DFT results

formula  space group  case  theory  result  lab value
C26H26S2  P-1  at 1 GPa  HSE06+D3(BJ)  theoretical minimum direct energy gap 3.086 eV; orientationally averaged effective hole mass (harmonic average) 1.677 m_e  -
Xe  P63/mmc  -  SG4  theoretical minimum direct energy gap 6.455 eV  Xe (solid, Fm-3m): band gap = 9.3 eV (55 K)
MgGeTeO$_{6}$  P312  at the lattice parameters of CdGeTeO$_{6}$  hybrid DFT (HSE06)  theoretical minimum direct energy gap 4.459 eV  -
InN  P42/mnm  -  B3PW91  theoretical minimum direct energy gap 1.133 eV  InN (P63mc): band gap = 0.7 eV (photoluminescence)
C$_{8}$H$_{22}$N$_{2}$O$_{20}$  P$\bar{1}$  P = 3 GPa  rVV10  theoretical minimum direct energy gap 3.089 eV  C8H22N2O20 (P-1) at ambient pressure: optical gap = 4.01 eV
Ba3SnO5  P-43m  on the lattice of Ba3GeO5  evGW0@r2SCAN  theoretical minimum direct energy gap 2.954 eV  -
anti-ReO3 copper nitride  -  +5.4% shear, axes [001] and [110]  M06  theoretical minimum direct energy gap 2.224 eV  Cu3N (Pm-3m): smallest direct gap = 2.21 eV (film, deposited in pure N2 at 3.5 Pa, Tauc plot)
Cs$_{2}$TlAlCl$_{6}$  Fm$\bar{3}$m  under biaxial strain of +1.5% in the (111) plane, other dimensions fixed  hybrid DFT (HSE06)  theoretical minimum direct energy gap 5.279 eV; orientationally averaged effective hole mass (harmonic average) 1.323 m_e; E$_{strained}$ − E$_{unstrained}$ 1.408 meV per atom; direction-averaged in-plane stress σ$_{ip}$ (positive for tension) 0.588 GPa  -
LiICl2  P63/mmc  at 2 GPa  N12-SX  theoretical minimum direct energy gap 1.833 eV; orientationally averaged effective hole mass (harmonic average) 0.801 m_e; median energy of optical excitations 9.125 eV  -
Zn4HgSeTe4  P1  -  vdW-DF-cx  theoretical minimum direct energy gap 0.800 eV  -
IGZO  R3m  biaxially strained by -3% in the (11$\bar{2}$0) plane  BLYP  theoretical minimum direct energy gap 1.109 eV  unstrained InGaZnO4 (R-3m): band gap = 3.5 eV (single crystal)
CsCoC$_{4}$O$_{4}$  I$\bar{4}$  biaxially strained by -1% in the (001) plane  GLLB-SC  theoretical minimum direct energy gap 5.843 eV  -
In$_{7}$AlP$_{8}$  Amm2  -  vdW-DF3-opt1  theoretical minimum direct energy gap 0.675 eV  -
HfPt2S2Se4  P3m1  -1.6% biaxial strain in the (0001) plane  rev-vdW-DF2  theoretical minimum direct energy gap 0.897 eV  -
AlSeCl  Pmmn  P = 1 GPa  DD-r2SCANH  theoretical minimum direct energy gap 2.910 eV  -
W$_{4}$SeTe$_{7}$  Pm  uniaxial strain ∥ [100]: +0.8%  r2SCAN+rVV10  theoretical minimum direct energy gap 0.919 eV  -
Tl$_{2}$SiS$_{3}$  C2/m  -  DFT (PBEsol)  theoretical minimum direct energy gap 1.737 eV  Tl2SiS3 (P-1): band gap = 2.6 eV
Mg2CdZnO4  P3m1  +2.4% biaxial strain in the (0001) plane  hybrid DFT (HSE06)  theoretical minimum direct energy gap 2.260 eV; orientationally averaged effective hole mass (harmonic average) 1.194 m_e  -
Cs$_{2}$PdHgBr$_{6}$  I4/mmm  -  DFT (r2SCAN)  theoretical minimum direct energy gap 1.184 eV  -
C$_{4}$H$_{7}$I$_{2}$NS$_{2}$  Cc  -  WC  theoretical minimum direct energy gap 2.225 eV  -
Li$_{6}$PO$_{5}$Br  F$\bar{4}$3m  under biaxial strain of +1.5% in the (001) plane, other dimensions fixed  DD-PBE0  theoretical minimum direct energy gap 8.525 eV  -
Y4S3O4  Amm2  at 3 GPa  DFT (r2SCAN)  theoretical minimum direct energy gap 2.475 eV  -
Cs$_{2}$KAsF$_{6}$  Fm$\bar{3}$m  -  DFT (PBEsol)  theoretical minimum direct energy gap 4.623 eV  -
MgCd$_{2}$F$_{6}$  P$\bar{3}$1m  -  DFT (r2SCAN)  theoretical minimum direct energy gap 4.715 eV  -